First-principles data

1. HgCd3Te4 (space group P-43m): DFT-r2SCAN clamped-ion permittivity ε∞ computed with the r2SCAN functional 8.77
2. Cu2Hf3Se8Tl2 (space group C2/m): DFT-r2SCAN clamped-ion permittivity ε∞ computed with the r2SCAN functional 9.91
3. KZr2(AsO4)3 (space group R-3c): DFT-r2SCAN clamped-ion permittivity ε∞ computed with the r2SCAN functional 2.99
4. AgCuGaInTe4 (space group I-4): DFT-r2SCAN clamped-ion permittivity ε∞ computed with the r2SCAN functional 10.88
5. high-temperature clinoenstatite (magnesium metasilicate) (space group C2/c): DFT-r2SCAN clamped-ion permittivity ε∞ computed with the r2SCAN functional 2.68 [experimental value: MgSiO3 (Pbca): electronic permittivity = 2.76 (along a, 60 K, polarised infrared reflectance)]
6. white elemental phosphorus (space group P-1): DFT-r2SCAN clamped-ion permittivity ε∞ computed with the r2SCAN functional 4.81
7. Sr2CuO2Cl (space group R-3m): DFT-r2SCAN clamped-ion permittivity ε∞ computed with the r2SCAN functional 3.50
8. Ba5Sb2O2 (space group Cc): DFT-r2SCAN clamped-ion permittivity ε∞ computed with the r2SCAN functional 6.78
9. AgRb2S4V (space group Fddd): DFT-r2SCAN clamped-ion permittivity ε∞ computed with the r2SCAN functional 4.28
10. ordered Ga0.75Al0.25P (space group P-43m): DFT-r2SCAN clamped-ion permittivity ε∞ computed with the r2SCAN functional 8.84
11. Ag2BeS4Sn (space group I-4): DFT-r2SCAN clamped-ion permittivity ε∞ computed with the r2SCAN functional 6.70
12. O3SnTl2 (space group Pnma): DFT-r2SCAN clamped-ion permittivity ε∞ computed with the r2SCAN functional 6.43
13. monoclinic digallium triselenide: DFT-r2SCAN clamped-ion permittivity ε∞ computed with the r2SCAN functional 6.95 [experimental value: Ga2Se3 (phase not stated): electronic permittivity = 8.9]
14. alpha-quartz GeO2 (space group P3221): DFT-r2SCAN clamped-ion permittivity ε∞ computed with the r2SCAN functional 2.94 [experimental value: GeO2 (P42/mnm): electronic permittivity = 4.4 (along c)]
15. O28SbTa7Zn8 (space group Cm): DFT-r2SCAN clamped-ion permittivity ε∞ computed with the r2SCAN functional 3.80
16. InSbSe3 (space group Pnma): DFT-r2SCAN clamped-ion permittivity ε∞ computed with the r2SCAN functional 10.64